Calculated properties

hexagonal RbAuTe (space group P6_3/mmc) by GGA-PBE → mass density 6.44 g/cm^3, atomisation energy per atom 2.76 eV/atom, density of states at the Fermi level 0.03 per eV per atom
Mo Σ5(310) grain boundary with two B atoms by GGA-PBE → grain-boundary energy γ_GB -2.02 J m⁻², work of separation 5.44 J m⁻², E_seg of the least bound solute -3.76 eV, excess free volume per unit boundary area 0.479 angstrom
fluorite-type AuGa2, (100)-oriented surface by GGA-PBE → surface energy 0.69 J m⁻²
Li-doped CuGaO2 (10^17 cm⁻³) grown at 630 °C with an anion share of 0 and a Cu share of 1 by VASP (PBEsol) (remark: an upper limit) → common logarithm of the compensating charge per cubic centimetre 12
trigonal Rb2O (space group P-3m1), (0001)-oriented surface by r2SCAN+rVV10 → E_vac − E_VBM 1.43 eV
tetragonal Nb5GaSn2 (space group I4/mcm) by r²SCAN → volume 18.4 A^3/atom; vs experiment: volume = 18.13 Å³/atom (diffraction)
monoclinic GaAlO3 (space group C2/m), start: r²SCAN by GW (G0W0 from r2SCAN) → calculated energy gap 6.17 eV; vs experiment: GaAlO3 (alloy, R-3c): band gap = 6.45 eV (film, XPS energy-loss onset)
full-Heusler Co2FeGe by r²SCAN → volume 11.6 A^3/atom
orthorhombic Ba2La7In3O3 (space group Cmmm), (010)-oriented surface by GGA-PBE → E_vac − E_F 2.26 eV
monoclinic Cu2Si2S5 (space group C2) by r2SCAN+rVV10 → volume 18.4 A^3/atom
Cu2O, doped with 10^15 cm⁻³ N and 10^20.7 cm⁻³ Ag, grown at 1100 °C with anion share 0.85 by HSE06 defect energies in mass-action equilibrium → common logarithm of the compensating charge per cubic centimetre 15.53
hexagonal CsZr2Te3 (space group P-6m2) by GGA-PBEsol → calculated energy gap 0.00 eV
orthorhombic EuRu2C2 (space group Fddd) by r²SCAN → ΔE_f -0.14 eV/atom
tetragonal CsRh2Sb2 (space group I4/mmm) by r²SCAN → net magnetization 0.00 μB/atom
orthorhombic CuAlSeS (space group I2_12_12_1) by r2SCAN+rVV10 → net magnetization 0.00 μB/atom
RbCdPO4 (space group P63) by r2SCAN+U, scaled to measurement → r²SCAN+U emission energy E_em of Mn²⁺ 2.35 eV
1T-PtS2 (space group P-3m1) by r2SCAN+D4 → ΔE_f -0.45 eV/atom; vs experiment: formation enthalpy = -110.9 kJ/mol (hexagonal, 298 K)
rhombohedral Bi2Zr2S7 (space group R-3m) by r2SCAN+rVV10 → volume 24.4 A^3/atom
monoclinic TaReO6 (space group P2_1) by r2SCAN+rVV10 → calculated energy gap 1.62 eV
CuInS2 doped to 10^18.5 cm⁻³ with zinc, grown at 750 °C in 10^−2 bar of hydrogen with anion and copper shares of 1 and 1 respectively, and subsequently annealed at 400 °C by our DFT code (r2SCAN) (remark: hydrogen from H2 or its compound with the anion, whichever gives it the lower chemical potential) → log10 of the p-type carrier density in 1/cm³ 20.91, acceptor ionisation energy 0.0495 eV, common logarithm of the compensating charge per cubic centimetre 16.99, supersaturation of the dopant -0.635 eV
LaRhPb (space group P-62m), (10-10) surface by GGA-PBE → surface energy 0.88 J m⁻²
cubic Zr2ReRh (space group Fm-3m), (211)-oriented surface by r2SCAN+rVV10 → surface energy 2.81 J m⁻²
cubic K3Sb (space group Fm-3m) by r2SCAN+rVV10 → volume 36.8 A^3/atom; vs experiment: volume = 38.29 Å³/atom (diffraction)
Heusler Co2MnSi by r²SCAN → maximum atomic magnetic moment μ_max 3.08 Bohr magnetons, μ_0M_s 1.34 T, abs(P(E_F)) 100 %, min(E_non-FM) − E_FM 182 meV per magnetic atom; vs experiment: ordered moment = 3.6 μB (L21, for Mn), saturation magnetisation = 1.256 T (L21)